First-principles data

1. Rb3Ce3MgS8 in R-3m: HSE06 largest absolute integrated magnetization in any Ce atomic sphere 0.99 Bohr magnetons
2. EuOsRhSi2 in I-4m2, 189Os Mössbauer spectrum: r²SCAN osmium isomer shift δIS (rel. to Ir-189 source) 0.08 mm/s, Os quadrupole coupling constant 6.75 mm/s, electric field gradient Vzz at Os 9.47 ×10²¹ V/m², Os-site field-gradient asymmetry parameter 0.00
3. BaCaMgP2 in Cmc2_1: HSE06 + SOC undoped electrical conductivity over relaxation time along the a axis at 600 K 9.5e-06 ×10¹⁸ per Ω m s, undoped conductivity σ along lattice vector b divided by scattering time τ at 600 K 2.4e-06 ×10¹⁸ per Ω m s, intrinsic σ/τ along c at 600 K 7.5e-06 ×10¹⁸ per Ω m s
4. Ag25Bi3O18 in P-3, chlorine replacing oxygen, site 6g at 0.16 0.46 0.06, in equilibrium with the phases into which the crystal would decompose: r²SCAN with HSE06 band edges (remark: further charges may be stable) charge-state +1 formation energy (EF at the VB maximum) -0.19 eV
5. Y6AuBr10 in P-1, 197Au Mössbauer spectroscopy: r²SCAN+rVV10 quadrupolar splitting for Au -0.42 mm/s, electric field gradient Vzz at Au -3.87 ×10²¹ V/m², Au-site field-gradient asymmetry parameter 0.27
6. WCoNi4 in C2/m: r²SCAN + SOC orbital moment μL of W with magnetisation parallel to [4 0 −3] -0.034 Bohr magnetons, orbital moment μL of Co with magnetisation parallel to [4 0 −3] 0.092 Bohr magnetons, W orbital magnetic moment (spin quantization axis along b) -0.031 Bohr magnetons
7. Ca2Pt4AuGe3 in P-4m2: r²SCAN electric field gradient Vzz at Au -4.09 ×10²¹ V/m², Au-site field-gradient asymmetry parameter 0.00
8. TlCr5Se8 in C2/m: r²SCAN spin stiffness D 63 meV Å², micromagnetic exchange constant 1.2 pJ/m
9. Ba8Pt3S in R-3m: r²SCAN+rVV10 net magnetization 0.02 Bohr magnetons per atom
10. NiFeTa4O12 in Cmmm: r²SCAN+U root-mean-square displacement of Ni along one axis at 0 K 0.040 Å, root-mean-square displacement of Fe along one axis at 0 K 0.042 Å, root-mean-square displacement of Ta along one axis at 0 K 0.030 Å, root-mean-square displacement of O along one axis at 0 K 0.054 Å
11. RbTeF6 in R-3m: r²SCAN formation energy -2.39 eV atom⁻¹
12. Sr2PdPtZn in Imm2: r²SCAN electric field gradient Vzz at Pt -27.4 ×10²¹ V/m², Pt-site field-gradient asymmetry parameter 0.99
13. BiInS3 in P2_1/m: r²SCAN + SOC (remark: The undoped crystal's own electrons and holes change the coefficient by 10 μV/K or more up to 10¹⁸ per cm³ at 900 K, and the second set's often at heavier doping and lower temperature too. Those values hang on the gap, and on giving electrons and holes the same relaxation time. r2SCAN usually makes a gap too narrow. HSE06 gives these bands a gap of 1.39 eV) 600 K undoped thermopower along the axis of third-highest σ -38 μV K⁻¹
14. Ti2Mn2RhIrAl2 in P-4m2: r²SCAN + SOC Ir orbital moment for magnetization along the a axis 0.009 Bohr magnetons
15. V4AuSnC2 in P-6m2, 197Au Mössbauer spectrum: r²SCAN quadrupolar splitting for Au -2.48 mm/s, electric field gradient Vzz at Au -23.4 ×10²¹ V/m², Au-site field-gradient asymmetry parameter 0.04
16. Cu2GaAlO4 in P-3m1: GW (G0W0 from r²SCAN) computed Eg (direct) 3.85 eV, quasiparticle residue at the top of the valence band 0.69, QP weight at the CBM 0.76, computed energy gap including spin-orbit interaction 2.90 eV, computed minimum direct band gap with spin-orbit coupling 3.84 eV [observed: CuAl0.5Ga0.5O2 (alloy, R-3m): band gap = 2.84 eV (optical absorption)]
17. VWSb in I4/mmm: r²SCAN + SOC mL(V) with spins along the c direction 0.011 Bohr magnetons
18. L-Mg2NF: r²SCAN with HSE06 band edges Fermi-level limit for hole doping measured upward from the top of the valence band 1.21 eV, depth of the n-type pinning level below EC -0.13 eV
19. LiPu2N3 in Immm: r²SCAN net magnetization 1.33 Bohr magnetons per atom
20. delafossite cuprous ferrite: HSE06 (remark: in its own antiferromagnetic order) net magnetization 0.00 Bohr magnetons per atom [observed: saturation moment per atom = 1.25 μB (delafossite, rhombohedral, powder, in a saturating field, 8 K, pulsed-field magnetization)]
21. Ba3ZnPtO6 in R-3c, platinum antisite on the zinc site, in the growth that favours it most: r²SCAN with HSE06 band edges charge-state 0 formation energy (EF at the VB maximum) 0.18 eV
22. Mn2AuGe2 in Pmma, 197Au Mössbauer spectroscopy: r²SCAN quadrupolar splitting for Au 2.10 mm/s, electric field gradient Vzz at Au 17.4 ×10²¹ V/m², Au-site field-gradient asymmetry parameter 0.95
23. NiSbS (nickel antimony sulfide) in Pmn2_1: r²SCAN + SOC Ni orbital magnetic moment (spin quantization axis along b) 0.036 Bohr magnetons, Ni orbital moment for magnetization along the a axis 0.037 Bohr magnetons
24. Ag3BiF7 in Cm: r²SCAN shifted to the HSE06 gap optical absorption coefficient for vertical transitions at a wavelength of 589 nm 6.1 per μm
25. interface of Al0.9375Ga0.0625As0.375Sb0.625 with Ga0.375Al0.625Sb, pseudomorphic on In0.9375Al0.0625As(001): HSE06 + SOC conduction band discontinuity ΔEc (positive if higher in Ga0.375Al0.625Sb) 0.167 eV
26. NaAgOsBr6 in P-31c, 189Os Mössbauer spectroscopy: r²SCAN+rVV10 Os quadrupole coupling constant 21.14 mm/s, electric field gradient Vzz at Os 29.7 ×10²¹ V/m², Os-site field-gradient asymmetry parameter 0.78
27. MnPt5Ge in P4/mmm: r²SCAN magnitude of the Ge quadrupole coupling constant 3.10 MHz, highest ν_NQR(Ge) 0.516 MHz
28. Tm3Al2 in P4_2/mnm: r²SCAN electric field gradient Vzz at Al 1.45 ×10²¹ V/m², Al-site field-gradient asymmetry parameter 0.56, magnitude of the Al quadrupole coupling constant 5.15 MHz, highest ν_NQR(Al) 1.47 MHz
29. LuOs3B2 in P6/mmm: r²SCAN electric field gradient Vzz at Os -16.8 ×10²¹ V/m², Os-site field-gradient asymmetry parameter 0.80
30. Ca3Sc2Si3O12 (calcium scandium silicate) in Ia-3d, at 300 K: r²SCAN median mean free path of heat-carrying phonons 39 nm, median group velocity of heat-carrying phonons 4.4 km s⁻¹, thermal-conductivity-weighted median phonon lifetime 7.8 ps
31. TiVCrFe in P4mm: r²SCAN + SOC magnetocrystalline anisotropy constant 0.046 MJ/m³, magnetocrystalline anisotropy (MCA) 0.0051 meV per magnetic atom, μ₀H_K 0.43 T, magnetic hardness parameter 0.90, BH_max limit 14 kJ/m³
32. LiGa4VO8 in C2/m: r²SCAN + SOC μ_orb of V (spins ∥ [0.13 0 1]) -0.033 Bohr magnetons